Formula & Space group & System & Method & Remark & Cell volume per atom [Å³/atom] & measured \\
\hline
cubic Ca$_3$CSe & No. 221 & - & DFT (LDA) & - & 22.4 & - \\
cubic Cs$_2$NiF$_6$ & No. 225 & - & PET-OMat-S (machine-learned potential) & - & 20.6 & - \\
Sb & Pm-3m & - & DFT (LDA) & - & 28.1 & volume = 31.55 Å³/atom (diffraction) \\
orthorhombic BaSr$_2$Ru$_3$O$_9$ & No. 65 & -4.5% (100) biaxial strain & MS2 & doubtful: the cell isn't fully relaxed & 11.8 & - \\
TiPd6Ge3Si3 & P3m1 & - & DFT (PBE) & not the ground state & 15.9 & - \\
tetragonal NaCuZnO$_2$ & No. 107 & at p = 7.5 GPa & RPBE & - & 12.3 & - \\
rhombohedral ordered In$_{0.5}$Ga$_{0.5}$N & No. 160 & +1.5% (0001) biaxial strain & DFT (PBEsol) & - & 13.7 & - \\
orthorhombic In$_2$GaPAs$_2$ & No. 71 & at p = 2 GPa & DFT (PBEsol) & - & 20.1 & - \\
rhombohedral Au$_3$AgSn$_4$ & No. 146 & -0.5% (0001) biaxial strain & DFT (PBE) & - & 22.9 & - \\
trigonal In$_5$BN$_6$ & No. 157 & - & SCAN & - & 13.4 & - \\
Zr3TiO8 & I-42m & -1.5% biaxial strain in the (001) plane & MACE-MPA-0 (machine-learned potential) & - & 11.3 & - \\
monoclinic Ti$_4$V$_3$N$_7$ & No. 12 & - & GFN1-xTB (tight binding) & - & 8.3 & - \\
Eu3Ru3GaAl8 & P4/mmm & - & PBE+U & - & 18.9 & - \\
monoclinic Pt$_2$RuTiSi$_4$ & No. 6 & at p = 12 GPa & MACE-MPA-0 (machine-learned potential) & - & 14.0 & - \\
Pt4GeSi3 & Pm & -1.2% biaxial strain in the (100) plane & DFT (PBEsol) & - & 15.1 & - \\
In2Ga2P3As & R3m & +3% uniaxial strain along [0001] & DFT (PBEsol) & - & 23.8 & - \\
cubic BeO & No. 216 & +1.6% (111) biaxial strain & WC & - & 7.1 & unstrained BeO (P63mc): volume = 6.90 Å³/atom (diffraction) \\
rhombohedral GaP & No. 166 & +0.5% (11-20) biaxial strain & PBE+D4 & - & 20.4 & unstrained GaP (F-43m): volume = 20.24 Å³/atom (diffraction) \\
cubic Zn$_2$C & No. 225 & - & PET-MAD-S 1.6 (machine-learned potential) & - & 11.3 & - \\
tetragonal Pt$_2$CuAl & No. 123 & - & DFT (PBE) & - & 14.2 & - \\
orthorhombic AlB$_3$N$_4$ & No. 44 & at p = 2 GPa & GFN1-xTB (tight binding) & - & 10.2 & - \\
monoclinic ordered Ge$_{0.5}$Sn$_{0.25}$Si$_{0.25}$O$_2$ & No. 6 & +1% (001) biaxial strain & PET-OMat-S+D3(BJ) (machine-learned potential) & - & 9.9 & - \\
Cd2SeS & Pmn21 & +1.5% biaxial strain in the (001) plane & Stillinger-Weber (force field) & - & 26.7 & - \\
tetragonal ordered In$_{0.25}$Ga$_{0.25}$Al$_{0.5}$N & No. 82 & at p = 7.5 GPa & DFT (PBEsol) & - & 11.3 & - \\
orthorhombic TiAlNb$_5$Ru$_7$ & No. 38 & +3% strain applied along the [010] axis & DFT (PBE) & - & 15.6 & - \\
trigonal SnO$_2$ & No. 152 & - & DFT (PBE) & - & 18.3 & SnO2 (P42/mnm): volume = 11.91 Å³/atom (diffraction) \\
LuTaO4 & Imm2 & - & DFT (PBEsol) & - & 12.8 & LuTaO4 (P2/c): volume = 11.92 Å³/atom (diffraction) \\
orthorhombic TiVO$_4$ & No. 44 & - & PET-OMat-S (machine-learned potential) & - & 11.7 & - \\
hexagonal ordered Mg$_{0.75}$Zn$_{0.25}$O & No. 187 & - & DFT (PBE) & - & 11.5 & - \\
CoPt & Pm-3m & - & LAK & - & 14.5 & CoPt (P4/mmm): volume = 13.34 Å³/atom (diffraction) \\
cubic In$_3$La & No. 221 & - & DFT (PBE) & - & 27.6 & - \\
trigonal ScLuAl$_2$O$_6$ & No. 164 & at p = 5 GPa & DFT (PBEsol) & - & 10.5 & - \\